Compound  Space group  System  Functional  Remark  Computed bandgap [eV]  experiment
lithium hexafluorophosphate  R-3, no. 148  -  HSE06  -  10.80  -
CsSbSe3  P-1, no. 2  -  HSE06  -  1.61  -
KMnF5  P4/m, no. 83  -  r2SCAN+U  -  2.26  -
TiFeCoAl  F-43m  -  PBE  -  0.09  -
TlCaI2Br  Cmcm  -  HSE06  -  4.27  -
CsTaB2O6  Pmn2_1, no. 31  -  HSE06  -  4.97  -
SbPO3F4  P3m1, no. 156  -  r2SCAN+D4  -  3.95  -
Z phase (CrNbN)  -  -  PBE  -  0.00  -
RbNaCdSe2  P3m1, no. 156  -  HSE06  -  1.61  -
Mn2Cu3Al  P6_3/mmc, no. 194  -  r²SCAN  -  0.00  -
charge-ordered BaYCo2O5  -  -  r²SCAN  -  0.24  -
Pd2SeI2  I41/amd  -  HSE06  -  1.50  -
Pd2OF2  I4_1/amd, no. 141  -  r²SCAN  -  1.21  -
Ag3TeI  R3, no. 146  -  HSE06  -  1.63  -
Ra3AsI3  I4132  -  r2SCAN+rVV10  -  1.76  -
K3BP2  C2/c, no. 15  -  DD-RSH-CAM  -  3.23  -
Ca2Pt  Pnma, no. 62  -  HSE06  -  0.00  -
InAlTe3  C2/m, no. 12  -  HSE06  -  0.00  -
LiEuOSe  P4/nmm  -  r²SCAN  -  0.00  -
chalcopyrite zinc silicon diphosphide  -  -  HSEsol  -  1.87  band gap = 2.13 eV (chalcopyrite, 300 K, pseudodirect, undoped)
LiMgAlAs2  P-4m2, no. 115  -  HSE06  -  1.51  -
LiMgAlF6  P321, no. 150  -  HSE06  -  10.38  -
NdRhSn  P-62m, no. 189  -  PBE  4f levels left out  0.00  -
KSr2ScSe4  C2/m, no. 12  -  HSE06  -  2.21  -
Mn4O5  P2/c  -  r²SCAN  -  0.49  -
KMgBe3F9  P-6, no. 174  -  HSE06  -  9.18  -
Cs2NaLuCl6  P-3m1  -  G0W0 with spin-orbit coupling  -  8.44  -
TiCoBi  F-43m, no. 216  -  HSE06  -  1.15  -
barium tungsten oxide  P6_222, no. 180  -  HSE06  -  6.32  -
dilithium carbonate  C222_1, no. 20  start: r²SCAN  GW (G0W0@r2SCAN)  -  9.41  Li2CO3 (C2/c): optical gap = 7.5 eV (roughly, between 7.1 and 7.6 eV by the onset's assumed shape, at 295 K, by reflection electron energy loss spectroscopy)
Ba3Al5  P63/mmc  -  r²SCAN  -  0.00  -
Ba3Ti2O7  Fmm2  -  HSE06  -  3.87  -